How well do first-principles methods describe C10H6F4O4 (P21/c)?

### Volume
| source | value | notes |
|---|---|---|
| r2SCAN+rVV10 | 9.83 Å³/atom | calculated |
| lab | 10.75 Å³/atom | 296 K, diffraction |